Simulation summary

Calculations on LaYAl2O6 (R32, No. 155) with GW (G₀W₀@PBE) yield a computed bandgap of 6.89 eV. With HSE06@PBE, we obtain for a 2D sheet of In2GaSe2S a computed bandgap of 2.58 eV. With LDA, we obtain for the (001) surface plane of clausthalite (lead(II) selenide) (18.6 Å film) a computed bandgap of 0.78 eV. Measurements on bulk PbSe (halite, Fm-3m) find a band gap of 0.26 eV (298 K). Calculations on a (11-20)-oriented zinc silicon nitride surface (R3m, No. 160) (6.1 Å film) with GGA-PBEsol yield a computed bandgap of 1.45 eV. Calculations on a 2D sheet of 3R-tungsten disulphide (R3m, No. 160) (3 layers) with PBE0@PBE yield a computed bandgap of 2.30 eV. As measured, WS2 (R3m) has an optical gap of 2.02 eV (film, 1 layer, photoluminescence band centre). Calculations on a (100)-oriented CaMnBi2 surface (P4/nmm, No. 129) (6.8 Å film) with GGA-PBEsol (remark: not the ground state) yield a computed bandgap of 0.00 eV. When bulk CaMnBi2 (P4/nmm) is measured, the band gap is 0 eV (a metal, no gap). With WC, we obtain for TaNbC2 (R-3m, No. 166) a computed bandgap of 0.00 eV. With SCAN, we obtain for calcium difluoride (Fm-3m, No. 225) a computed bandgap of 7.67 eV. When it is measured, the band gap is 11.8 eV.